Simulation summary

Task: estimate the r2SCAN+U result for Cu1 F6 K1 Ni1 in Pnma.
Answer: maximum local moment m_max 1.65 μ_B, μ_0M_s 0.00 T and min(E_non-FM) − EFM -71 meV per magnetic atom

Task: estimate the r2SCAN result for MgNi3Fe5Cr3O16 in Cm.
Answer: maximum local moment m_max 3.76 μ_B, μ_0M_s 0.00 T and min(E_non-FM) − EFM -226 meV per magnetic atom

Q: What does r2SCAN give for Mn4Cu3Sn in R-3m?
A: The maximum local moment m_max is 4.02 μ_B, the μ_0M_s is 0.00 T, the magnitude of the spin polarization at the Fermi level is 0.00 % and the min(E_non-FM) − EFM is -133 meV per magnetic atom.

Task: estimate the r2SCAN result for Mg1 Mn1 O2 in R-3m.
Answer: maximum local moment m_max 4.17 μ_B, μ_0M_s 0.00 T and min(E_non-FM) − EFM -65 meV per magnetic atom

Task: estimate the r2SCAN+rVV10 result for nickel monocarbide in P-3m1 (remark: the magnetic order is undecided).
Answer: maximum local moment m_max 0.86 μ_B, μ_0M_s 0.46 T, magnitude of the spin polarization at the Fermi level 72 % and min(E_non-FM) − EFM 0.0 meV per magnetic atom

Q: What does r2SCAN0 give for Ca11La3Sm2O14 in P4/mmm (remark: 4f moments left out)?
A: The maximum local moment m_max is 0.15 μ_B and the μ_0M_s is 0.00 T.

Q: What does r2SCAN+rVV10 give for boron bismuthide in C2/m (remark: the magnetic order is undecided)?
A: The maximum local moment m_max is 0.14 μ_B, the μ_0M_s is 0.01 T, the magnitude of the spin polarization at the Fermi level is 2 % and the min(E_non-FM) − EFM is 0.0 meV per magnetic atom.

Task: estimate the r2SCAN+U result for Al1 Hg2 Li1 Ni4 O8 in P2/m.
Answer: maximum local moment m_max 1.67 μ_B, μ_0M_s 0.00 T and min(E_non-FM) − EFM -8 meV per magnetic atom

Task: estimate the r2SCAN result for Fe9 Sn1 in R-3m.
Answer: maximum local moment m_max 3.17 μ_B, μ_0M_s 2.14 T, magnitude of the spin polarization at the Fermi level 29 % and min(E_non-FM) − EFM 56 meV per magnetic atom

Q: What does r2SCAN+U+rVV10 give for Cr1 F7 V1 in C2221?
A: The maximum local moment m_max is 2.39 μ_B, the μ_0M_s is 0.00 T and the min(E_non-FM) − EFM is -8 meV per magnetic atom.

Q: What does r2SCAN give for Cu2 O4 Zr1 in I41/a?
A: The maximum local moment m_max is 0.61 μ_B, the μ_0M_s is 0.00 T and the min(E_non-FM) − EFM is -4 meV per magnetic atom.

Task: estimate the r2SCAN+U result for Mn1 O2 V1 in R-3m.
Answer: maximum local moment m_max 4.21 μ_B, μ_0M_s 0.00 T and min(E_non-FM) − EFM -169 meV per magnetic atom

Q: What does r2SCAN give for BaMn2O3 in Fdd2?
A: The maximum local moment m_max is 3.74 μ_B, the μ_0M_s is 0.00 T and the min(E_non-FM) − EFM is -155.3 meV per magnetic atom.
As measured, BaMn2O3 (monoclinic low-temperature antiferromagnetic phase, C2/m) has an ordered moment of 4.7 μB (for Mn, neutron powder diffraction).

Task: estimate the r2SCAN result for As4 Ba1 Co2 Nb2 in Imma.
Answer: maximum local moment m_max 1.33 μ_B, μ_0M_s 0.00 T, magnitude of the spin polarization at the Fermi level 0.00 % and min(E_non-FM) − EFM -5 meV per magnetic atom

Q: What does r2SCAN give for Sc3CoPd4SbTe3 in R3m (remark: the magnetic order is undecided)?
A: The maximum local moment m_max is 1.86 μ_B, the μ_0M_s is 0.09 T, the magnitude of the spin polarization at the Fermi level is 20 % and the min(E_non-FM) − EFM is 0.0 meV per magnetic atom.

Task: estimate the r2SCAN+U result for Be1 Cu2 O3 in P-4m2.
Answer: maximum local moment m_max 0.65 μ_B, μ_0M_s 0.00 T and min(E_non-FM) − EFM -20 meV per magnetic atom